DFT results

crystal  symmetry  case  experiment  functional  calculated bandgap [eV]
3C-SiC  F-43m  -1% uniaxial strain along [001]  unstrained SiC (β (cubic, 3C), F-43m): band gap = 2.3 eV  GW (G0W0 from LDA)  2.13
ordered In0.5Ga0.5S0.5Se0.5  P3m1  +1.5% (0001) biaxial strain  -  HSE06@PBE  1.12
ordered Zr0.75Hf0.25O2  P4/mmm  under 3 GPa  -  r²SCAN  3.90
lanarkite (Pb2SO5)  -  -  -  LDA  2.97
TiPS3  C2/m  -  -  LDA  0.00
GeSSe  I212121  -  -  HSE06@PBE  2.79
AlYN2  P3m1  -1.6% (0001) biaxial strain  -  r²SCAN  2.45
Zr2Fe2AsI  R3m  at 5 GPa  -  GW (G0W0 from PBE)  0.51
TiPbCaSrO6  I-4  -1.5% (001) biaxial strain  -  r²SCAN  2.30
halite (common salt)  -  -  band gap = 8.6 eV (298 K)  PBE0@PBE  7.28
wurtzite CdTe  P63mc  +0.5% uniaxial strain along [1-100]  CdTe (wurtzite, P63mc): band gap = 1.53 eV (nanostructure, micro-photoluminescence)  PBEsol  0.70
VHf2TaO8  Cmm2  -  -  PBEsol  0.00
TiSi2O6  C2  with the lattice vectors of Si2GeO6  -  WC  4.35
AgKTe  P4/nmm  [100] axis strained by +1.5%, remaining dimensions unchanged  -  PBE  0.72
AlCuHf  F-43m  -  -  HSE06  0.00
ZrSi5N8  Pm  -  -  PBE  2.67